La₂O₇Ti₂ pyrochlore / DFT-r2SCAN (remark: without LO-TO splitting) / top zone-centre optical mode: 716 cm-1
triclinic Ag₂H₆O₁₀SSe [P1] / DFT-PBEsol (remark: doubtful) / hole conductivity effective mass (directional harmonic mean): 3.794 m0
rhombohedral ordered Ti₀.₄Zr₀.₆O₂ [R3̄m], under an applied pressure of 2 GPa / DFT-PBEsol / average electron effective mass: 1.30 m0
trigonal Al₅BN₆ [P3m1] / DFT-PBE / average electron effective mass: 0.35 m0
trigonal ordered Al₀.₅In₀.₅As [P3̄m1] / rVV10 / volumetric mass density: 4.571 g/cc / mean distance to the closest neighbouring atom: 2.629 angstrom / cell parameter a: 4.037 angstrom / unit cell dimension c: 15.01 angstrom / average In-site bond length (4 nearest neighbors): 2.892 angstrom
tetragonal InSnTe₂ (indium tin telluride) [P4/mmm], +0.5% (001) biaxial strain / DFT-PBEsol / average DOS within approximately ±0.2 eV of the Fermi level: 0.424 states/eV per atom / average band velocity magnitude at E_F: 6.036 10⁵ m/s / E_strain: 0.250 meV atom⁻¹ / half-trace of the in-plane stress tensor (compression negative): 0.504 GPa
orthorhombic CoLiO₄P [Pnma], uniaxial [010] strain of +3% / DFT-PBE / highest spin magnetic moment among all atomic sites: 2.485 μ_B / E_strain: 2.771 meV atom⁻¹ / uniaxial stress (+ tensile, − compressive): 2.963 GPa [measured: unstrained CoLiO4P (olivine, Pnma): ordered moment 3.35 μB (for Co)]
cubic Sr₂MgOsO₆ (strontium magnesium osmium oxide) [Fm3̄m], +2.25% [110]/[001] shear strain / PET-OMat-S (machine-learned potential) / E_strain: 1.399 meV atom⁻¹ / shear stress: 1.579 GPa
monoclinic BiO₄Sb [P2₁/c], -3% (001) biaxial strain / PBE+D3(BJ) / hole conductivity effective mass (directional harmonic mean): 1.572 m0
trigonal ordered Sn₀.₅Si₀.₅O₂ [P321] / DFT (LDA) (remark: doubtful: it includes the strain energy of another functional's geometry) / E_f: -2.27 eV/atom
orthorhombic MgScAlO₄ (magnesium scandium aluminum oxide) [Aem2], under an applied pressure of 6 GPa / LAK / calculated electronic band gap: 4.33 eV
trigonal GaIn₃SSe₃ [P3m1] / PBE+D3(BJ) / average volume per atom: 27.2 Å^3/atom
orthorhombic MgSeTeZn [Pmm2] / WC / calculated lowest direct band-gap energy E_dir: 1.307 eV
Cs2BrI [P4/mmm] / DFT-PBE / lowest zone-center optical phonon frequency (negative if imaginary): 29.53 cm-1 / mean electronic dielectric constant ε_∞: 3.087
MnSe [P63mc] / DFT-PBE (remark: not the ground state) / magnetic moment per atom: 2.50 Bohr magnetons per atom
HfSSe, two-dimensional (2D) nanosheet, biaxial in-plane strain ε = +1.5% / rSCAN / calculated electronic band gap: 1.41 eV